DFT results

PBEsol predicts that rhombohedral ReRu(11-20) surface in R-3m (thickness t = 8.1 Å) has an electron work function of 4.51 eV.
As measured, Ga2O3 (β) has an electron affinity of 4 eV (bulk). PBE gives rhombohedral Ga2O3(11-20) surface in R-3 (thickness t = 7.6 Å) a conduction band minimum below the vacuum level of 5.66 eV.
PBEsol predicts that tetragonal Fe3Ni2 in I4/mmm has a cell volume per atom of 10.9 Å³/atom.
PBE predicts that substitutional Pb on the Ta site in trigonal TaNbCN in P3m1 (1/9 substitution) has a density of states within about 0.4 eV of the Fermi energy of 0.357 states/eV per atom.
MACE-MPA-0 (machine-learned potential) predicts that orthorhombic CoNiB2(100) surface in Pmn21 (thickness t = 4.5 Å) has a surface formation energy of 2.52 J/m².
PBE+D3(BJ) gives an atomically thin sheet of rhombohedral BiAsSeTe2 in R3m (3 monolayers) (remark: doubtful) a valence band maximum below the vacuum level of 4.96 eV.
rev-vdW-DF2 predicts that trigonal Cd2ZnTe3(11-20) surface in P3m1 (thickness t = 6.9 Å) has a valence band maximum below the vacuum level of 5.45 eV.
PET-OMat-S (machine-learned potential) gives trigonal NiAl2(11-20) surface in P-3m1 (thickness t = 4.2 Å) a surface formation energy of 1.42 J/m².
In the lab, bulk Cs2SnCl6 (cubic vacancy-ordered double perovskite, Fm-3m) shows an optical gap of 3.97 eV (powder, UV-visible reflectance/absorption). HSE06@PBE predicts that vacancy-ordered double perovskite Cs2SnCl6(110) surface (thickness t = 7.3 Å) has a calculated smallest valence-to-conduction band gap at the same k-point of 4.318 eV.
PET-OMat-S (machine-learned potential) predicts that monoclinic ordered Ga0.4Al0.6Sb in Cm has a formation energy per atom of -0.14 eV per atom.
r2SCAN gives monoclinic Zr4CN3 in C2/m a cell volume per atom of 12.3 Å³/atom.
In experiments on the (111) surface of Rh (Fm-3m), the work function is 5.4 eV (fcc, (111) face). PBE predicts that the (111) surface of Rh in Fm-3m (11.1 Å film) has an electron work function of 5.18 eV.
Experiment gives bulk HgTe (F-43m) a band gap of 0.0 eV (300 K). r2SCAN predicts that trigonal HgTe(10-10) surface in P3221 (thickness t = 5.5 Å) has a calculated smallest valence-to-conduction band gap at the same k-point of 0.599 eV.
PBEsol predicts that substitutional Zr on the Hf site in tetragonal HfNbC2 in P4/mmm (1/8 substitution) has an energy of substitution of 0.18 eV.
As measured, the (110) surface of InAs (F-43m) has an ionisation energy of 5.42 eV ((110) face). RPBE gives the (110) surface of zinc-blende InAs in F-43m (6.6 Å film) a valence band maximum below the vacuum level of 4.82 eV.
TPSS gives a neutral Ga-site vacancy in hexagonal SrGa2 in P6/mmm (24-site supercell) a density of states within about 0.4 eV of the Fermi energy of 0.460 states/eV per atom.
Experimentally, Co (Fm-3m) has a volume of 11.13 Å³/atom (291 K, diffraction). PBEsol predicts that fcc Co has a cell volume per atom of 10.4 Å³/atom.
PBEsol predicts that orthorhombic ordered Mg0.5Cd0.5S0.5Se0.5 in Pmm2 has a unit-cell parameter a of 4.168 Å, a unit cell dimension b of 4.168 Å and a lattice constant c of 17.52 Å.
PBEsol gives cubic Mg2CeLa(110) surface in Fm-3m (thickness t = 5.4 Å) (remark: doubtful) a magnetic moment of 0.19 μB/atom.
PBEsol+D3(BJ) gives In3Al2GaN6 in P31m a harmonic mean of the directional hole effective masses of 0.374 m0.
PBE predicts that Ga4Al4N2As5P in Cm has a formation energy per atom of -0.42 eV per atom.
r2SCAN predicts that substitutional Al on the Si site in rhombohedral CrSiTe3 in R-3 (1/6 substitution) (remark: doubtful: it includes the strain energy of another functional's geometry) has an energy of substitution of 0.33 eV.
r2SCAN gives monoclinic YLuO3 in C2/m a static relative permittivity of 20.9.
In the lab, BN (hexagonal layered, P63/mmc) shows a smallest direct gap of 6.36 eV (film, 300 K, photocurrent excitation spectroscopy). LDA predicts that a sheet of BN in P-6m2 (4 layers) has a calculated smallest valence-to-conduction band gap at the same k-point of 4.328 eV.